At the PBEsol level, Nb2C [P-3m1] (-2.4% uniaxial strain along [0001]) shows a lowest optical phonon at the zone centre (negative if imaginary) of 158.1 cm⁻¹.
According to PET-OMat-S (machine-learned potential), B₄PAs₂Sb [No. 25] ((100) in-plane biaxial strain of +1%) has an energy relative to the unstrained cell of 2.696 meV/atom and a mean in-plane stress, positive in tension of 2.985 GPa.
According to PBEsol, InS [No. 58] (ε_biax = +1.6% in the (001) plane, all other strains zero) (remark: doubtful: it relaxed to a cell whose proportions differ from the given one's by over 8%) has a calculated smallest direct gap of 1.480 eV. In the lab, unstrained InS (orthorhombic, Pnnm) shows a smallest direct gap of 2.58 eV (single crystal, 10 K, optical absorption).
According to r2SCAN, TiZrBa₂N₄ [No. 99] ((001) in-plane biaxial strain of -1.2%) has a volume of 16.9 Å³/atom.
According to r2SCAN, PtCuCaSi₂ [No. 119] has a volume of 16.7 Å³/atom.
According to r2SCAN, Ga₃NPAs [No. 44] (keeping the Al₃NPAs lattice) (remark: without LO-TO splitting) has a highest zone-center phonon frequency of 484 cm-1.
At the r²SCAN+rVV10+SOC level, Zn₂Pb₃S₅ [No. 160] shows a volume of 24.1 Å³/atom.
According to PBEsol, CdBeGe₂As₄ [No. 82] (uniaxial strain ε = -2% along [001]) has an energy relative to the unstrained cell of 1.942 meV/atom and a uniaxial stress, positive in tension of -1.372 GPa.
According to LDA, cubic BAs [F-43m] has a volume of 13.3 Å³/atom. As measured, it has a volume of 13.63 Å³/atom (diffraction).
According to PBEsol, HfSeH2 [Pmn21] (remark: doubtful: the gap is so narrow that the bands may be crossed or inverted) has a calculated smallest direct gap of 0.296 eV.
According to PBEsol, CuAl5 [P2/m] has a density of states within about 0.2 eV of the Fermi level of 0.374 states/eV per atom, a shear modulus (Hill average) of 30.81 GPa, a Young's modulus (Hill average) of 83.13 GPa, a Poisson's ratio (Hill average) of 0.349, a longitudinal speed of sound in a polycrystal of 6.079 km/s and a transverse speed of sound in a polycrystal of 2.927 km/s.
According to PBEsol, Ba2Ru2RhAuB4 [C222] has a formation energy of -0.27 eV/atom.
According to HSE03, MoMgN₂ [No. 194] ((112̄0) in-plane biaxial strain of +2.4%) has a calculated smallest direct gap of 2.097 eV.
According to optPBE-vdW, PtTe₅ [No. 65] (at 3 GPa) has a density of states within about 0.2 eV of the Fermi level of 0.357 states/eV per atom.
At the MACE-MPA-0 (machine-learned potential) level, SnIn₂CaO₆ [No. 146] ((101̄0) in-plane biaxial strain of -0.75%) shows an energy relative to the unstrained cell of 0.996 meV/atom and a mean in-plane stress, positive in tension of -1.582 GPa.
At the LDA level, A15 Nb₃Si shows a volume of 16.0 Å³/atom. In experiments on Nb3Si (Pm-3m), the volume is 18.79 Å³/atom (diffraction).
According to HSE06, InGa₅NPBi₄ [No. 25] (keeping the InGa₅NPSb₄ lattice) has a calculated band gap of 0.00 eV.
At the PBEsol level, ordered Ga₀.₂Al₀.₈N [No. 87] (uniaxial strain ε = +1.5% along [001]) shows an energy relative to the unstrained cell of 1.813 meV/atom and a uniaxial stress, positive in tension of 4.545 GPa.
At the AM05 level, TiSiO₄ [No. 119] (remark: doubtful) shows a hole mass (harmonic mean over directions) of 4.342 m_e.
According to r2SCAN, AlCu₂Pd [No. 216] has a volume of 12.9 Å³/atom.
At the PET-OMat-S (machine-learned potential) level, Al₃NiCoRu [No. 99] shows a lowest optical phonon at the zone centre (negative if imaginary) of 134.3 cm⁻¹.
According to r2SCAN, Cu₂SrO₂ [No. 141] (ε_biax = +1.5% in the (001) plane, all other strains zero) has a mean distance to the nearest neighbour of 1.970 Å, a shortest distance from Cu to its first shell of neighbours of 1.845 Å and a longest distance from Cu to its first shell of neighbours of 1.845 Å.
According to TASK, TaTlF₆ [No. 166] (remark: doubtful) has a mean electron effective mass of 6.12 m_e.
At the HSE06 level, PbZnF₆ [No. 148] (remark: doubtful: it includes the strain energy of another functional's geometry) shows a formation energy of -2.16 eV/atom.